Simulation summary

We ran GGA-PBEsol on MgAs2O4 (space group C2/m) and found that its transverse sound velocity vt of the polycrystalline aggregate is 2.637 km s⁻¹ and its θD^el is 355.9 K.
We ran DD-r2SCANH on orthorhombic yttrium indium oxide (biaxial ε∥ = +1.6%, (010) plane) and found that its calculated band gap Eg is 5.21 eV. Experimentally, unstrained YInO3 (P63cm) has a band gap of 3.8 eV (powder, diffuse reflectance edge).
We ran r²SCAN on AuSiAs (space group R3m, #160) (-1.5% strain applied along the [11-20] axis) and found that its atomic volume is 22.4 A^3/atom.
When TaSbO5 (space group P4/n) is calculated with r²SCAN, the density is 6.785 g/cm^3, the mean nearest-neighbour distance is 1.861 Å, the cell length a is 6.900 Å, the c-axis length is 3.934 Å and the average nearest-neighbor distance around Sb (CN = 4) is 1.867 Å.
When YScAg2Ge2 (space group P3m1, #156) is calculated with GGA-PBEsol, the N(E) within ~0.2 eV of EF is 0.198 states/eV per atom, the VRH shear modulus G is 51.78 GPa, the E_Hill is 131.8 GPa, the elastic constant C11 is 180.7 GPa, the elastic constant C12 is 90.98 GPa and the elastic constant C13 is 51.89 GPa.
We ran optB88-vdW on Ca2Pd3Si (space group R-3m, #166) (+2% biaxial strain parallel to (11-20), zero out-of-plane strain) and found that its N(E) within ~0.2 eV of EF is 0.326 states/eV per atom, its elastic strain energy is 9.819 meV atom⁻¹ and its mean in-plane stress (negative in compression) is 4.127 GPa.
When HfAs2O6F2 (space group P-3m1) (on the lattice of HfP2O6F2) is calculated with rVV10 (remark: doubtful: two programs disagree under rVV10; without LO-TO splitting), the ω_max(Γ) is 1032 1/cm.
When PbCd3Se2S2 (space group C2, #5) is calculated with r²SCAN, the lowest optical phonon frequency at Γ (imaginary shown as negative) is 34.98 1/cm, the average ε∞ is 6.321 and the mean long-wavelength refractive index is 2.514.
We ran r²SCAN on Pb2SSe (space group C2/m, #12) (biaxial ε∥ = -2%, (001) plane) and found that its cell length a is 13.97 Å, its lattice parameter b is 4.210 Å, its c-axis length is 7.572 Å, its density is 7.980 g/cm^3, its mean nearest-neighbour distance is 2.986 Å and its shortest S–X distance (X in the first shell) is 2.960 Å.
We ran RPA@r2SCAN on CsKH2 (space group R3m, #160) and found that its ΔEf is -0.26 eV/atom.
When Sr2CdSe3 (space group Immm) is calculated with MACE-MPA-0 (machine-learned potential), the lowest optical phonon frequency at Γ (imaginary shown as negative) is -67.88 1/cm.
When RuIr3O8 (space group R-3) is calculated with r²SCAN, the phonon-limited in-plane resistivity ρab at 300 K is 20.54 μΩ·cm, the e-ph resistivity at 300 K (I ∥ c) is 27.41 μΩ·cm, the electron-phonon coupling constant λ is 0.331 and the electronic MFP λe (T = 300 K) is 5.181 nm.